Calculations on FeLiAs (P4/nmm) (+0.5% [001] uniaxial strain) with LAK yield a magnetization M of 0.77 μ_B/atom.
Calculations on ordered NiAs<sub>0.5</sub>Sb<sub>0.5</sub> (P-6m2) (at p = 4 GPa) with DFT-PBEsol yield a N(E) within ~0.2 eV of E<sub>F</sub> of 0.489 states/eV per atom and a mean Fermi speed of 6.058 10⁵ m/s.
With PBE+D3(BJ), we obtain for GaIn<sub>3</sub>Se<sub>3</sub>S (P3m1) a ΔE<sub>f</sub> of -0.51 eV atom⁻¹.
Calculations on MgNa<sub>2</sub>SiO<sub>4</sub> (C222<sub>1</sub>) with DFT-PBEsol yield an average electron effective mass of 0.44 mₑ.
Calculations on Sc<sub>2</sub>LuLaO<sub>6</sub> (Pm) with DFT-PBEsol yield a volume per atom of 12.7 Å^3/atom.
Calculations on Ti4Co5Ni (P4/mmm) (-0.5% biaxial strain in the (110) plane) with DFT-PBEsol yield a (110) out-of-plane strain of 0.411 %.
Experiment gives CdCl2 (R-3m) a volume of 24.94 Å³/atom (diffraction). Calculations on CdCl<sub>2</sub> (P-3m1) with optB88-vdW yield a volume per atom of 25.2 Å^3/atom.
With DFT-PBEsol, we obtain for FeIn2S4 (Fd-3m) (+3.6% uniaxial strain along [001], other dimensions held) an average nearest-neighbour interatomic distance of 2.406 Å, a shortest Fe–neighbor distance in the first coordination shell of 2.317 Å and a d<sub>max</sub> from Fe to its first coordination shell of 2.317 Å.
Calculations on ZrTiMo2Si4 (Pmm2) (+2% uniaxial strain along [001]) with DFT (r2SCAN) yield a d<sub>max</sub> from Mo to its first coordination shell of 2.589 Å and an avg. transverse strain ε<sub>T</sub> of -0.550 %.
With vdW-DF2, we obtain for δ2-MoN a N(E) within ~0.2 eV of E<sub>F</sub> of 0.473 states/eV per atom.
Calculations on VHfO<sub>4</sub> (I-4m2) with LAK yield a N(E) within ~0.2 eV of E<sub>F</sub> of 0.586 states/eV per atom, a spin polarization around the Fermi energy of 100 % and a maximum local spin moment of 1.088 μB.
With DFT-PBE, we obtain for SnRuPb<sub>2</sub>O<sub>6</sub> (I4/m) a ΔE<sub>f</sub> of -1.13 eV atom⁻¹.
Calculations on Li<sub>3</sub>Fe<sub>3</sub>Se<sub>4</sub> (Cm) (-4.5% (001) biaxial strain) with DFT-PBEsol yield a magnetization M of 0.32 μ_B/atom.
Calculations on Hf2VN3 (P-3m1) (on the lattice of Hf2ZrN3) with WC yield a N(E) within ~0.2 eV of E<sub>F</sub> of 0.536 states/eV per atom.
In the lab, VB2 (P6/mmm) shows a = 2.998, c = 3.056 Å (C32, V-rich) and a density of 5.1 g/cm³ (hexagonal, X-ray). With DFT-PBE, we obtain for AlB2-type VB2 (P6/mmm) a lattice constant a of 2.996 Å, a lattice parameter c of 3.029 Å, a mass per unit volume of 5.116 g/cc, an average nearest-neighbour interatomic distance of 1.920 Å, a shortest B–neighbor distance in the first coordination shell of 1.730 Å and a d<sub>max</sub> from B to its first coordination shell of 1.730 Å.
With DFT (r2SCAN), we obtain for InAlSbAs (Pmm2) a lowest optical phonon frequency at Γ (imaginary shown as negative) of 63.18 cm^-1.
With PBE0@PBE, we obtain for ordered Sr<sub>0.5</sub>Ca<sub>0.5</sub>O (P-6m2) (-1% [1-100] uniaxial strain) a theoretical minimum direct band gap of 5.773 eV.
With SevenNet-l3i5 (machine-learned potential), we obtain for CoTiGeSi<sub>3</sub> (C2) a ΔE<sub>f</sub> of -0.24 eV atom⁻¹.
Calculations on SbPbBiO<sub>6</sub> (P312) with DFT-PBE yield a directionally averaged hole effective mass (harmonic mean) of 0.698 mₑ, a VRH shear modulus G of 35.62 GPa, a VRH-averaged elastic modulus E of 92.68 GPa, an elastic stiffness c11 of 170.0 GPa and an elastic stiffness c12 of 86.58 GPa.
Calculations on AlGaAsSb (R3m) with DFT-PBE yield a volume per atom of 27.0 Å^3/atom.
With DFT-PBEsol, we obtain for GaInY<sub>2</sub>O<sub>6</sub> (R3) (at p = 16 GPa) an average electron effective mass of 0.37 mₑ.
Calculations on RuTaO<sub>4</sub> (Pmn2<sub>1</sub>) with SevenNet-0 (machine-learned potential) yield a lowest optical phonon frequency at Γ (imaginary shown as negative) of 56.51 cm^-1.
Calculations on a two-dimensional (2D) nanosheet of ordered GeS<sub>1.5</sub>Se<sub>0.5</sub> with DFT-PBE (remark: doubtful) yield an EA of 5.69 eV.
Calculations on Sr2HfRuO6 (I4/m) (+1.6% uniaxial strain along [100]) with SevenNet-l3i5 (machine-learned potential) yield a volume per atom of 13.3 Å^3/atom.